compound  symmetry  system  functional  volume [Å³/atom]  experiment
MoTi  No. 65  uniaxial strain ∥ [010]: -1.6%  PBE  15.9  -
CuFe  P-6m2  -1% biaxial strain in the (10-10) plane  MACE-MPA-0 (machine-learned potential)  11.8  -
Sn<sub>4</sub>Pt<sub>3</sub>Co  No. 160  -  PBEsol  18.2  -
PtNi3Ge4  Pm  +4.5% biaxial strain in the (001) plane  PET-OMat-S (machine-learned potential)  15.0  -
AlCuPt<sub>2</sub>  No. 123  (100)-plane biaxial strain: +0.5%  PET-MAD-S 1.6 (machine-learned potential)  13.9  -
Ga2AlP3  P3m1  -  LDA  19.8  -
CaCu5-type Cu<sub>5</sub>Y  -  -  RPBE  15.6  volume 14.76 Å³/atom (diffraction)
V9Zr  P-6m2  -  PBEsol  14.1  -
ordered GeZr<sub>0.5</sub>Ti<sub>0.5</sub>O<sub>3</sub>  No. 107  -  r2SCAN  13.4  -
ordered Zr<sub>0.5</sub>Ti<sub>0.5</sub>O<sub>2</sub>  No. 51  (001)-plane biaxial strain: -3%  PBE  12.9  -
Co<sub>9</sub>Fe<sub>2</sub>Sm<sub>3</sub>C<sub>4</sub>  No. 191  -  PBE  11.9  -
Ti<sub>3</sub>ZnLa<sub>2</sub>O<sub>10</sub>  No. 119  (110)-plane biaxial strain: +1.6%  PET-OMAD-S (machine-learned potential)  12.4  -